Computed values

Crystal; Symmetry; System; Method; Remark; Result; experiment
Rb2CaMgSb2; P-4m2; -; r2SCAN+D3(BJ); -; mean electron effective mass 0.19 electron masses; -
tetra-auricupride (CuAu); -; -1% uniaxial deformation along [110]; TPSS; -; volume 14 Å³ per atom; unstrained CuAu (P4/mmm): volume = 14.39 Å³/atom (diffraction)
hexagonal AlNb4SiC2; No. 187; -; HSE06 hybrid DFT; -; computed band gap 0.0 eV; -
orthorhombic InAlPBi; No. 26; -; r2SCAN meta-GGA; "metallic, and in good metals electrons carry most of the heat; the lattice part leaves out scattering by electrons, so may be too high"; "lowest optical phonon at the zone centre (negative if imaginary) 23.03 cm⁻¹; mean lattice thermal conductivity at 300 K 9.440 W/(m K); mean lattice thermal conductivity at 300 K with a single isotope of each element 9.446 W/(m K)"; -
cubic AlIrMo6; No. 200; -; r2SCAN meta-GGA; -; resistivity at 300 K 86 μΩ cm; -
TiWVC3; P3m1; -; r2SCAN meta-GGA; without LO-TO splitting; highest zone-center phonon frequency 683 cm⁻¹; -
trigonal BeCd2SeTe2; No. 156; -; GGA-PBEsol; -; "hole mass (harmonic mean over directions) 0.213 m_e; shear modulus (Hill average) 18.07 GPa; Young's modulus (Hill average) 48.25 GPa; elastic constant C11 72.42 GPa; elastic constant C12 32.89 GPa"; -
L12 Au3Ni; No. 221; -; r2SCAN meta-GGA; -; volume 16 Å³ per atom; -
trigonal PtSn2Zr2S10; No. 164; -; rVV10; -; volume 22 Å³ per atom; -
orthorhombic AlGaInSb3; No. 36; -; GGA-PBEsol; -; "transverse speed of sound in a polycrystal 2.226 km/s; elastic Debye temperature 235.8 K"; -
monoclinic La3HF2Cl6; No. 8; -; SevenNet-l3i5+D3(BJ) (machine-learned potential); -; formation energy -2.7 eV per atom; -
tetragonal Ag2RuZr; No. 139; -; GGA-PBEsol; -; "resistivity times mean free path, ρλ (mean over directions) 22.13 10⁻¹⁶ Ω m²; resistivity times mean free path, ρλ (in the basal plane) 27.45 10⁻¹⁶ Ω m²; resistivity times mean free path, ρλ (along c) 15.95 10⁻¹⁶ Ω m²; Poisson's ratio (Hill average) 0.336"; -